First-principles data

With r2SCAN+rVV10, we obtain for C₁₉Cr₂Fe₃O₁₉Sb₂ in P1̄ a volume per atom of 15.2 Å³/atom. Measurements on C19Cr2Fe3O19Sb2 (P-1) find a volume of 16.67 Å³/atom (293 K, diffraction).